DFT results

formula & space group & system & theory & remark & total magnetic moment per atom [μ_B/atom] & measured \\
\hline
CrSnO4 & Cmmm & (100) surface, 13.0 Å film & PBEsol & - & 0.33 & - \\
Al₂CoRh & P4/mmm, No. 123 & - & PBEsol & - & 0.03 & - \\
PtVSe₂Te₂ & Cm, No. 8 & two-dimensional (2D) nanosheet, 2 layers & optB88-vdW & - & 0.14 & - \\
SnMnSb₂O₈ & C2/m, No. 12 & - & PBE & - & 0.39 & - \\
tetrataenite (FeNi) & - & (110) face, 7.1 Å film & LDA & - & 1.66 & - \\
bcc iron (110) surface & - & 11.8 Å film & PBE & - & 2.29 & - \\
Zn₂AuNi₂Ti (110) surface & P4mm, No. 99 & 8.4 Å film & r2SCAN+rVV10 & - & 0.05 & - \\
iron diantimonide (FeSb₂) & Pnnm, No. 58 & (001) face, 8.3 Å film & PBE & - & 0.55 & - \\
AlB2-type CrB2 & P6/mmm & - & PBE & - & 0.26 & - \\
HfVS4 & P2/m & sheet, 1 layer & LDA & - & 0.13 & - \\
CrNaSe₂ (112̄0) surface & R3̄m, No. 166 & 7.6 Å film & PBE & - & 0.75 & - \\
PdCo & R3̄m, No. 166 & - & LDA & - & 1.07 & PdCo (alloy, Fm-3m): saturation moment per atom 1.165 μB (magnetic induction) \\
Sn₂MoS₆ & C2/m, No. 12 & - & vdW-DF & - & 0.09 & - \\
rutile VO2 & P42/mnm & - & PBEsol & - & 0.33 & - \\
fcc nickel (111) surface & - & 8.0 Å film & WC & - & 0.64 & - \\
L12 Co₃Ti & Pm3̄m, No. 221 & - & r²SCAN & doubtful & 0.70 & - \\
RhIrBa₂Sr₂O₈ & Amm2, No. 38 & - & HSE06 & - & 0.14 & - \\
Ru₂CaBaO₆ & Fm3̄m, No. 225 & - & HSE06 & - & 0.43 & - \\
iron platinum (FePt) & R3̄m, No. 166 & (112̄0) face, 8.1 Å film & PBEsol & - & 1.66 & - \\
diiron arsenide (Fe₂As) & P6̄2m, No. 189 & - & PBEsol & - & 1.04 & - \\
Pt₃VSe₈ & P3̄m1, No. 164 & two-dimensional (2D) nanosheet, 2 layers & LDA & - & 0.12 & - \\
Ni₂Pt₃Co & P4/mmm, No. 123 & - & r²SCAN & - & 0.81 & - \\
FeNiTlTe2 & F222 & - & LDA & - & 0.49 & - \\
B20 MnSi & P213 & (001) surface, 6.8 Å film & PBE & - & 0.87 & - \\
Ba2FeNbO6 & Pmm2 & - & RPBE & not the ground state & 0.42 & - \\
CoRh & Pmmn, No. 59 & - & optB88-vdW & - & 0.92 & - \\
CuNiCo (010) surface & Imm2, No. 44 & 9.0 Å film & PBE & - & 0.81 & - \\
MnFe3 & P4/mmm & - & PBE & - & 1.84 & - \\
chromium dioxide (CrO₂) & - & thin (100)-oriented layer, about 9 Å thick, with S for the outermost O & PBE & - & 0.67 & - \\
Fe3Sn & - & (0001) film, about 8 Å thick & r²SCAN & - & 1.95 & - \\
Al₂CuTi₃ (001) surface & P2/m, No. 10 & 6.8 Å film & PBE & - & 0.07 & - \\
LiNiO2 & C2/m & (100) surface, 4.7 Å film & LDA & - & 0.23 & - \\